DFT results

Cs2AuAlF6 (space group I4/mmm)
functional: hybrid DFT (HSE06)
computed smallest direct gap: 4.82 eV

MgRu2O6 (space group P42/mnm), element: Ru
functional: PBEsol+U+V
average linear-response Hubbard U: 5.64 eV
mean extended Hubbard parameter V for metal–ligand pairs (linear response): 1.47 eV
d-state share of the valence band edge calculated with PBEsol+U+V: 16 %

CoBe4Al (space group #216)
functional: DFT (PBE)
B_0: 153 GPa

LaCeIr4 (space group #166)
functional: DFT (r2SCAN)
net spin moment: 0.1 μB per atom

Nb2Br7F3 (space group #5)
functional: r2SCAN+rVV10
heat of formation: -1.7 eV per atom

AgNO2 (space group Imm2)
functional: DFT (r2SCAN)
volume per atom: 13 Å3/atom
observed: volume 14.10 Å³/atom (diffraction)

iron germanide (space group #119), nonmagnetic calculation
functional: DFT (r2SCAN)
volume per atom: 14 Å3/atom
observed: FeGe (P213): volume 12.89 Å³/atom (diffraction)

cesium hexafluorohafnate (space group #164)
functional: hybrid DFT (HSE06)
computed smallest direct gap: 9.37 eV
density: 5.01 g/cm³